Simulation summary

Formula, Space group, Case, Method, Remark, Result, experiment
LaFeSc2O6, I-42m, -, GGA-PBEsol, not the ground state, total magnetic moment per atom 0.50 μB/atom, -
layered LiCoO2, R-3m, "+1.5% uniaxial strain along [0001], other dimensions held", GGA-PBE, -, calculated electronic band gap 1.01 eV, -
Cd1 Pd1 Y1, P-62m, -, GGA-PBEsol, -, formation energy from the elements -0.70 eV atom⁻¹, -
B1 Fe1 Mn3 Pr1, P6/mmm, -, GGA-PBE, -, lattice constant a 5.231 angstrom; lattice parameter c 6.995 angstrom, -
C4 Pd1 Pt1 Rb4, P-3m1, -, revPBE, -, lowest Γ-point phonon frequency excluding acoustic modes (imaginary reported as negative) 38.92 1/cm, -
rhombohedral GaLaO₃, -, -, PET-MAD-S 1.6+D3(BJ) (machine-learned potential), -, volume 11.6 A^3/atom, volume = 11.91 Å³/atom (diffraction)
SnSTe, F-43m, -, PBE+SOC, -, D(E) averaged from about 0.4 eV below to about 0.4 eV above E_F 0.319 states/eV per atom, -
K5 Sb3 Sr2, I4/mmm, -, LDA, -, CBM effective mass 0.16 m_0, -